formula  symmetry  case  method  remark  result  experiment
WRu3Si2  P21/m, no. 11  -  r²SCAN  -  computed band gap 0.00 eV  -
AlSiS  R-3m, no. 166  -  derived from HSE06, and from the study of doping limits (r2SCAN+rVV10, against HSE06's band edges)  -  span between the two doping limits 2.46 eV  -
RbScBr3  P63/mmc, no. 194  -  r2SCAN+rVV10  -  elongation of the equilibrium shape 2.58; flatness of the equilibrium shape 1; share of the equilibrium shape on its main form of face 74 %; mean surface energy of the equilibrium shape 0.22 J/m²; formation energy of a 5 nm particle -1.822 eV per atom; sphericity of the equilibrium shape 0.83  -
Hf4AlC3(10-12) slab  P63/mmc, no. 194  -  r²SCAN  -  surface energy 2.45 J/m²  -
Ag16Mg7HgGe8O32(100) slab  I-4, no. 82  -  r²SCAN  perhaps lowered by a distortion  surface energy 1.03 J/m²  -
dhcp La  -  -  r2SCAN+rVV10  -  elongation of the equilibrium shape 1.01; flatness of the equilibrium shape 1; share of the equilibrium shape on its main form of face 41 %; mean surface energy of the equilibrium shape 0.913 J/m²; formation energy of a 5 nm particle 0.256 eV per atom; sphericity of the equilibrium shape 0.96  -
Ti3Nb2Ge3  P63/mcm, no. 193  -  r2SCAN+rVV10, with faces that a learned potential relaxed and DFT didn't  -  formation energy of a 5 nm particle, from slabs that a learned potential relaxed and DFT didn't -0.370 eV per atom  -
Ta2TcOs(111) slab  Fm-3m, no. 225  -  r²SCAN  -  surface energy 3.02 J/m²  -
Cd4SeS3  Pmn21, no. 31  -  a fit to the RPA's screening (on r2SCAN's bands)  -  inverse range of the screening 1.21 Å⁻¹  -
Tl3MnO4  P63, no. 173  -  r2SCAN+U  -  net magnetic moment 0.25 μB per atom  -
Mg3P2  Ia-3, no. 206  -  r2SCAN+rVV10  -  volume 21.5 Å³ per atom  volume 21.65 Å³/atom (diffraction)
MgZn2-type KAg2  -  -  r²SCAN  -  bulk modulus 38 GPa  -
NbBe16Sn7Ge8As32  P-4, no. 81  -  r²SCAN  the magnetic order is undecided  net magnetic moment 0.02 μB per atom  -
Hf5Zr2N2(20-3) slab  C2/m, no. 12  -  r²SCAN  -  surface energy 1.68 J/m²  -
Y3N2  R-3m, no. 166  -  r2SCAN+D4  -  exfoliation energy 139.6 meV/Å²; exfoliation energy without the dispersion term 129.01 meV/Å²  -
HfV2O6(001) slab  C2/m, no. 12  on: cation, u: V 3  r2SCAN+U with 3 eV on V  -  adsorption energy of NH3 on a metal or metalloid ion -0.92 eV  -